CaLaZn (#107)
functional: r2SCAN
density of states within about 0.2 eV of the Fermi energy: 0.854 states/eV per atom
⟨v_F⟩: 2.903 10⁵ m/s
free-carrier plasma energy averaged over all directions: 2.772 eV
ω_p (basal plane): 3.251 eV
free-carrier plasma energy in the c direction: 1.381 eV
directionally averaged resistivity–mean free path product: 22.69 10⁻¹⁶ Ω m²

AsNbZr (#139), (001) in-plane biaxial strain of -0.8%
functional: r2SCAN
density of states within about 0.2 eV of the Fermi energy: 0.511 states/eV per atom
avg. in-plane stress (+ = tension): -2.474 GPa

cubic Laves phase Ir2Lu
functional: HSE06
density of states within about 0.2 eV of the Fermi energy: 0.445 states/eV per atom

AlF6Sr (#225)
functional: PBEsol
density of states within about 0.2 eV of the Fermi energy: 1.635 states/eV per atom

GaNbRu3Ti (#38)
functional: WC
density of states within about 0.2 eV of the Fermi energy: 0.202 states/eV per atom

TiTa2Si2 (P4/mbm)
functional: HSE06
density of states within about 0.2 eV of the Fermi energy: 0.190 states/eV per atom

AgCa2Ga (#123)
functional: r2SCAN+SOC
density of states within about 0.2 eV of the Fermi energy: 0.603 states/eV per atom

S6SnTaZr (#156), at 1 GPa
functional: rVV10
density of states within about 0.2 eV of the Fermi energy: 0.302 states/eV per atom

Ag2AlBaS4 (#23)
functional: LDA
density of states within about 0.2 eV of the Fermi energy: 0.376 states/eV per atom

C2GeSi7 (Imm2)
functional: vdW-DF-cx
density of states within about 0.2 eV of the Fermi energy: 0.064 states/eV per atom

B1 CdO
functional: PBEsol
density of states within about 0.2 eV of the Fermi energy: 0.242 states/eV per atom
⟨v_F⟩: 2.339 10⁵ m/s

La2NiZn (#38), (001) in-plane biaxial strain of +3%
functional: AM05
density of states within about 0.2 eV of the Fermi energy: 1.029 states/eV per atom
⟨v_F⟩: 2.410 10⁵ m/s
strain energy E_s: 7.511 meV atom⁻¹
avg. in-plane stress (+ = tension): 1.959 GPa

As2CNV4 (#164)
functional: r2SCAN+SOC
density of states within about 0.2 eV of the Fermi energy: 0.705 states/eV per atom

Ge2LaSiZn (#107)
functional: PBEsol
density of states within about 0.2 eV of the Fermi energy: 0.341 states/eV per atom
VRH shear modulus G: 18.85 GPa
VRH-averaged elastic modulus E: 52.51 GPa
elastic constant C11: 118.9 GPa
elastic constant C12: 79.92 GPa
elastic constant C13: 41.26 GPa

CuMnAs (P4/nmm)
functional: MS-B86bl
remark: not the ground state
density of states within about 0.2 eV of the Fermi energy: 0.494 states/eV per atom
spin polarization near the Fermi level: -19.02 %
maximum local spin moment: 3.476 μ_B
experiment: CuMnAs (tetragonal Cu2Sb type, P4/nmm): ordered moment = 3.6 μB (film, for Mn, 300 K, neutron diffraction)

CNVW (#6), in the TaWCN lattice
functional: HSE06
density of states within about 0.2 eV of the Fermi energy: 0.075 states/eV per atom

LaIrCo2 (C2/m)
functional: optB86b-vdW
density of states within about 0.2 eV of the Fermi energy: 1.139 states/eV per atom
⟨v_F⟩: 2.092 10⁵ m/s
spin polarization near the Fermi level: -62.48 %
maximum local spin moment: 0.914 μ_B

Zr2In2N (R-3m)
functional: r2SCAN+D3(BJ)-ATM
density of states within about 0.2 eV of the Fermi energy: 0.432 states/eV per atom

LiPd7 (#225)
functional: HISS+SOC
density of states within about 0.2 eV of the Fermi energy: 0.967 states/eV per atom

Ag3LaSi2 (#65)
functional: r2SCAN
density of states within about 0.2 eV of the Fermi energy: 0.353 states/eV per atom
free-carrier plasma energy averaged over all directions: 5.454 eV
directionally averaged resistivity–mean free path product: 13.57 10⁻¹⁶ Ω m²

WC-type MoP, +1.5% shear, axes [11-20] and [1-100]
functional: mBEEF
density of states within about 0.2 eV of the Fermi energy: 0.378 states/eV per atom
⟨v_F⟩: 6.285 10⁵ m/s
free-carrier plasma energy averaged over all directions: 5.450 eV
directionally averaged resistivity–mean free path product: 11.50 10⁻¹⁶ Ω m²

Te2V (#160)
functional: mBEEF
density of states within about 0.2 eV of the Fermi energy: 0.177 states/eV per atom
⟨v_F⟩: 1.578 10⁵ m/s
spin polarization near the Fermi level: 91.92 %
maximum local spin moment: 1.378 μ_B

AuGeLu (#186), under uniaxial strain of +2% in the [1-100] direction, other dimensions fixed
functional: r2SCAN
remark: doubtful: the average over energy may be far from the value at the Fermi level itself, and can even change the other way
density of states within about 0.2 eV of the Fermi energy: 0.163 states/eV per atom

Mo3TaW2 (#35), in the Ti2TaMo3 lattice
functional: PBEsol
density of states within about 0.2 eV of the Fermi energy: 0.475 states/eV per atom
free-carrier plasma energy averaged over all directions: 7.097 eV
directionally averaged resistivity–mean free path product: 8.245 10⁻¹⁶ Ω m²